{"formula": "Bi5SbTe6", "sg": "P3m1, #156", "xc": "PBE+D3(BJ)", "V/N [Å³ per atom]": 33.2}
{"formula": "AuSn8Sb", "sg": "C222, #21", "xc": "r²SCAN", "density of states N(E) averaged over approximately E_F ± 0.2 eV [states/eV per atom]": 0.451}
{"formula": "AgCu2Ga", "sg": "P4/mmm, #123", "case": "+3% (001) biaxial strain, out-of-plane dimension fixed", "xc": "PBEsol", "density of states N(E) averaged over approximately E_F ± 0.2 eV [states/eV per atom]": 0.291, "Fermi velocity averaged over the Fermi surface [10⁵ m/s]": 10.29, "avg. in-plane stress (+ = tension) [GPa]": 6.681}
{"formula": "Sr2SO", "sg": "P4/mmm, #123", "xc": "PET-MAD-S 1.6 (machine-learned potential)", "V/N [Å³ per atom]": 23.1}
{"formula": "Mn2PI", "sg": "Cm, #8", "xc": "HSE06", "calculated lowest direct band-gap energy E_dir [eV]": 2.347, "maximum site-projected spin moment [μB]": 4.274}
{"formula": "Hf3ZrO8", "sg": "P1, #1", "xc": "PBE", "S-wave velocity of the polycrystalline material [km/s]": 3.280, "Debye temperature derived from elastic moduli [K]": 479.3}
{"formula": "Ta3NbSe10", "sg": "Pm, #6", "xc": "RPBE", "calculated lowest direct band-gap energy E_dir [eV]": 0.818}
{"formula": "GaAl3Sb4", "sg": "Pmm2", "case": "at 4 GPa", "xc": "PBEsol", "mass per unit volume [g cm⁻³]": 5.971, "average nearest-neighbor distance ⟨d_NN⟩ [Å]": 2.761, "shortest Al nearest-neighbour distance [Å]": 2.761, "longest Al–neighbour distance in the first coordination sphere [Å]": 2.908, "volume change [%]": -20.37}
{"formula": "moschelite (mercurous iodide)", "case": "at p = 1 GPa", "xc": "GW (G0W0@PBE)", "calculated lowest direct band-gap energy E_dir [eV]": 2.542}
{"formula": "Ru3ZrN4", "sg": "C2/m", "xc": "PBEsol", "V/N [Å³ per atom]": 10.0}
{"formula": "ZnSe", "sg": "Fm-3m", "lab value": "ZnSe (zinc blende, F-43m): highest zone-centre phonon 205 cm⁻¹ (powder, 300 K, Raman scattering)", "xc": "r²SCAN", "remark": "without LO-TO splitting", "highest optical phonon frequency at Γ [cm⁻¹]": 44}
{"formula": "Ge4Se3Te", "sg": "Pm, #6", "case": "-3.6% (001) biaxial strain, out-of-plane dimension fixed", "xc": "r²SCAN+rVV10", "average nearest-neighbor distance ⟨d_NN⟩ [Å]": 2.559, "shortest Te nearest-neighbour distance [Å]": 2.683, "longest Te–neighbour distance in the first coordination sphere [Å]": 2.789}